DFT results

K2YO6I [Fm-3m], +3% biaxial strain in the (001) plane by r2SCAN+rVV10 => calculated minimum direct band gap 2.753 eV
InAl3Sb4 [R3m] by GW (G0W0 from PBEsol) => calculated minimum direct band gap 1.374 eV
Pb₂TiBaO₆ [P4mm] by PBEsol0 => calculated minimum direct band gap 3.224 eV
CsRb3Tl2Ag2Te4 [Pm], on the lattice of CsRb3Tl2In2Te4 by DFT-HSE06 => calculated minimum direct band gap 1.869 eV
ScLiO₂ [I4₁/amd], using the LiAlO₂ cell parameters by GW (G0W0 from r2SCAN) => calculated minimum direct band gap 5.982 eV
Zn₂SeTe [P-4m2], uniaxial [001] strain of +1.5%, laterally clamped by HSE03 => calculated minimum direct band gap 1.700 eV [expt.: unstrained ZnSe0.5Te0.5 (alloy, F-43m): band gap 2.12 eV]
MgCaO₂ [P4/nmm] by DFT (LDA) => calculated minimum direct band gap 3.197 eV
HfY₂O₅ [Cmcm], using the La₂HfO₅ cell parameters by DFT-HSE06 => calculated minimum direct band gap 5.372 eV
HgSr₂O₂Cl₂ [C2/m], (001) in-plane biaxial strain of +0.5% by B3PW91 => calculated minimum direct band gap 5.647 eV
TaCs₃S₂Se₂ [Fmm2] by DFT-r2SCAN => calculated minimum direct band gap 2.888 eV
half-Heusler IrNbGe [F-43m], uniaxial [111] strain of +3%, laterally clamped by TM => calculated minimum direct band gap 1.187 eV
Ta₂O₅ [Cmmm] by DFT-PBEsol => calculated minimum direct band gap 2.731 eV [expt.: Ta2O5 (Amm2): band gap 4.0 eV (powder, diffuse reflectance)]
Ga₃InPSb₃ [Pmm2] by r2SCANh => calculated minimum direct band gap 0.632 eV
Cu3TaS3Te [R3m] by N12-SX => calculated minimum direct band gap 3.128 eV
GaPbTlH₆ [P3m1] by DFT-HSE06 => calculated minimum direct band gap 2.957 eV
SrSnS3 [Pnma], on the lattice of CaSnS3 by DFT-HSE06 => calculated minimum direct band gap 1.740 eV
Cs₅H₃F₂ [C2/m], (001) in-plane biaxial strain of +1.2% by DFT-HSE06 => calculated minimum direct band gap 3.905 eV
Zn₂NaRbP₂ [P-3m1] by r2SCANh+SOC => calculated minimum direct band gap 1.777 eV
AlRbSi [P6₃/mmc], using the KAlSi cell parameters by DFT-HSE06 => calculated minimum direct band gap 0.981 eV
Ga₄HgSb₄Te [R3m], uniaxially strained by +1% along [11-20] by DFT-HSE06 => calculated minimum direct band gap 0.430 eV, total energy per atom referenced to zero strain 0.742 meV atom⁻¹, uniaxial tensile stress (negative in compression) 0.791 GPa
Al4PAs2Sb [R3m] by PBE0 => calculated minimum direct band gap 2.091 eV
LuTaO4 [P2/c] by HSE03 => calculated minimum direct band gap 5.946 eV
PdSeO₄ [C2/c], uniaxially strained by +3.6% along [100] by DFT-HSE06 => calculated minimum direct band gap 3.495 eV
α-SnS, (100) in-plane biaxial strain of +1% by DFT-PBEsol (remark: doubtful: it relaxed to a cell whose proportions differ from the given one's by over 8%) => calculated minimum direct band gap 0.705 eV [expt.: unstrained SnS (orthorhombic, Pnma): smallest direct gap 1.3 eV (bulk)]